Simulation summary

Within r2SCAN, YAg2Si2 (space group I4/mmm, tetragonal) is found to have a phonon resistivity ρph perpendicular to c at T = 300 K of 11.50 micro-ohm cm, a c-axis electron-phonon resistivity at 300 K of 12.26 micro-ohm cm, a λe-ph of 0.205 and an electronic mean free path ℓ at 300 K of 19.38 nm.
Within PBEsol, Li2CuAs (space group P6_3/mmc, hexagonal) is found to have a phonon resistivity ρph perpendicular to c at T = 300 K of 18.55 micro-ohm cm, a c-axis electron-phonon resistivity at 300 K of 70.98 micro-ohm cm, a λe-ph of 0.162 and an electronic mean free path ℓ at 300 K of 18.72 nm.
When unstrained IrO2 (rutile, P42/mnm) is measured, the resistivity is 28 μΩ cm (single crystal, in the basal plane, 300 K, resistivity) and the resistivity is 49 μΩ cm (single crystal, along c, 300 K, resistivity). rutile-type IrO2 (+3% axial strain in the [001] direction) was studied in PBEsol, where its phonon resistivity ρph perpendicular to c at T = 300 K equals 7.191 micro-ohm cm, its c-axis electron-phonon resistivity at 300 K equals 10.89 micro-ohm cm, its λe-ph equals 0.152 and its electronic mean free path ℓ at 300 K equals 16.25 nm.
Nb5MoCN5 (space group P3m1, trigonal) was studied in r2SCAN (remark: doubtful), where its phonon resistivity ρph perpendicular to c at T = 300 K equals 24.83 micro-ohm cm, its c-axis electron-phonon resistivity at 300 K equals 687.9 micro-ohm cm, its λe-ph equals 0.238 and its electronic mean free path ℓ at 300 K equals 7.229 nm.